We ran rVV10 on CuF2 (copper(II) fluoride) (Pbca, no. 61) (-1% axial strain in the [100] direction) and found that its net spin moment is 0.0 μB/atom.

When tetragonal SRO (I4/mcm, no. 140) (biaxially strained by -1% in the (001) plane) is calculated with PBEsol, the net spin moment is 0.3 μB/atom. Experiment gives unstrained SrRuO3 (orthorhombic) a saturation moment per atom of 0.28 μB (low temperature).

We ran PBE+U on CsRbMnF6 (F-43m, no. 216) and found that its net spin moment is 0.3 μB/atom.

We ran r2SCAN on RbCoRhF6 (Imma) and found that its net spin moment is 0.0 μB/atom.

We ran PBE on CoZnO2 (R-3m, no. 166) (C2/m starting geometry) and found that its net spin moment is 0.8 μB/atom.

When CsMnAs (P4/nmm, no. 129) is calculated with PBE, the net spin moment is 0.0 μB/atom.

We ran PBE on VP2O7 (P2_1, no. 4) (biaxially strained by +1.2% in the (100) plane) and found that its net spin moment is 0.1 μB/atom.

We ran PBE on antiperovskite MgCo3C and found that its net spin moment is 0.2 μB/atom.

We ran PBE on MnFePd6 (P4/mmm, no. 123) and found that its net spin moment is 1.1 μB/atom.

We ran PBEsol+U on Sr3VMnO8 (R3m, no. 160) and found that its net spin moment is 0.2 μB/atom.

We ran PBE on Li2NiFeO4 (I-4m2, no. 119) and found that its net spin moment is 0.4 μB/atom.

We ran r2SCAN on VPt3 (Pm-3m, no. 221) and found that its net spin moment is 0.3 μB/atom. As measured, it has a saturation moment per atom of 0.025 μB (4.2 K, high-field magnetization to 150 kOe).

We ran SCAN on AuBiV2O6 (Pmm2) and found that its net spin moment is 0.2 μB/atom.

When Na3BiMn2O6 (Fddd) is calculated with PBE+U, the net spin moment is 0.0 μB/atom.

We ran r2SCAN on KCr2F7 (Cmmm, no. 65) and found that its net spin moment is 0.0 μB/atom.

When cubic perovskite neodymium aluminate (Pm-3m, no. 221) is calculated with r2SCAN+rVV10, the net spin moment is 0.6 μB/atom.